DFT results

[MACE-MPA-0 (machine-learned potential)] BaAl₂NbO₆ (space group R32): average volume per atom = 11.3 Å3/atom
[PBE] NaSrIn₃P₄ (space group P4̄3m): average volume per atom = 28.4 Å3/atom
[PBEsol] CsLaAl₂Ge₂ (space group Pmm2): DOS within ~0.2 eV of EF = 0.598 states/eV per atom
[PBEsol] ZrTi4Nb3N8 (space group R3m), at 20 GPa: DOS within ~0.4 eV of EF = 0.374 states/eV per atom
[GFN1-xTB (tight binding)] ordered Sn₀.₃₇₅Si₀.₆₂₅ (space group P4̄3m), uniaxially strained by +2.4% along [111], zero transverse strain: strain energy per atom = 5.319 meV per atom, uniaxial stress (+ tensile, − compressive) = 2.761 GPa
[PET-OMAD-S (machine-learned potential)] TiSi (space group Cmmm), biaxial ε∥ = +2.4%, (100) plane (remark: without LO-TO splitting): ω_max(Γ) = 347 cm-1
[PBE] tetragonal Nb₅Ge₃, biaxial ε∥ = -1%, (001) plane: average volume per atom = 16.8 Å3/atom
[PBEsol] Ru₃Se₄, 2D form, with the lattice vectors of Mo₃Se₄: electron work function = 4.03 eV
[revTPSS] CaPd2As2 (space group I4/mmm), on the lattice of LaPd2As2: calculated Eg = 0.00 eV; vs lab value: unstrained CaPd2As2 (I4/mmm): band gap 0 eV (a metal, no gap)
[LAK] cubic PbHfO₃ (remark: without LO-TO splitting): ω_max(Γ) = 552 cm-1
[LDA] lonsdaleite Si: lowest zone-centre optic mode frequency (negative when imaginary) = 95.14 cm-1
[r2SCAN] ordered CdSe₀.₄Te₀.₆ (space group C2/m): average volume per atom = 26.2 Å3/atom
[MACE-MPA-0 (machine-learned potential)] PtNiCu₂ (space group Pmm2): formation energy = -0.06 eV atom⁻¹
[GW (G0W0 from PBE)] Na3As (space group P63/mmc): calculated minimum vertical band gap = 0.656 eV
[PBEsol] Sc₂AlN₃ (space group R3), with the lattice vectors of Ga₂AlN₃ (remark: doubtful): me* = 1.17 mₑ
[rSCAN] ZnTe (space group F-43m), +1.6% biaxial strain in the (001) plane: average volume per atom = 28.7 Å3/atom; vs lab value: unstrained ZnTe (F-43m): volume 28.22 Å³/atom (diffraction)